First-principles data

Formula & Space group & Case & Functional & Remark & Result & expt. \\
\hline
HfS2 & - & sheet & HSE06 & - & calculated band gap 2.15 eV & - \\
barium iron tantalate (Ba$_{2}$FeTaO$_{6}$) & #123 & under 3 GPa pressure & PBEsol & - & net magnetic moment 0.37 μB per atom & - \\
Ni3Cu3Sn2 & Pmm2 & +3% biaxial strain in the (100) plane & r2SCAN & - & volume 13.6 Å³ per atom & - \\
antimony triselenide (Sb$_{2}$Se$_{3}$) & - & ultrathin sheet & PET-OMAD-S (machine-learned potential) & - & lowest optical phonon at the zone centre (negative if imaginary) 48.84 cm⁻¹ & - \\
HfTiCl8 & P2 & - & SevenNet-l3i5+D3(BJ) (machine-learned potential) & without LO-TO splitting & highest zone-center phonon frequency 416 cm⁻¹ & - \\
yttrium orthoaluminate (YAlO$_{3}$) & #8 & - & r2SCAN & - & density 4.409 g/cm³; mean distance to the nearest neighbour 1.937 Å; lattice constant a 12.55 Å; lattice constant b 3.137 Å; lattice constant c 6.617 Å; β of the conventional cell 108.5 ° & YAlO3 (Pnma): density = 5.37 g/cm³ (298 K, Ce-activated) \\
hexagonal-diamond germanium & - & +1.6% strain applied along the [11$\bar{2}$0] axis & PBEsol & - & volume 23.2 Å³ per atom & unstrained Ge (Fd-3m): volume = 22.64 Å³/atom (298 K, diffraction) \\
Co2 Ge2 Mn1 Ru1 & #164 & - & LDA & - & density of states within about 0.2 eV of the Fermi level 0.520 states/eV per atom; spin polarisation near the Fermi level 60.12 %; largest spin moment on one atom 2.999 μB & - \\
ordered Ge$_{0.75}$Si$_{0.25}$ & #166 & +1.5% (0001) biaxial strain, out-of-plane dimension fixed & PBE & - & lowest optical phonon at the zone centre (negative if imaginary) 53.98 cm⁻¹ & - \\
ordered Ge$_{0.25}$Si$_{0.75}$O$_{2}$ & #5 & +1% isotropic strain within the (001) plane & PBEsol & - & volume 15.1 Å³ per atom & - \\
Cs2 Pt3 S2 Se2 & #42 & -1.5% strain applied along the [100] axis & PBEsol & - & lattice constant a 6.410 Å; lattice constant b 11.17 Å; lattice constant c 13.76 Å; density 7.234 g/cm³; mean distance to the nearest neighbour 2.679 Å; shortest distance from Pt to its first shell of neighbours 2.340 Å & - \\
ordered AsSbS$_{1.5}$TeSe$_{0.5}$ & - & ultrathin sheet & PBEsol & doubtful & ionization potential 4.97 eV & - \\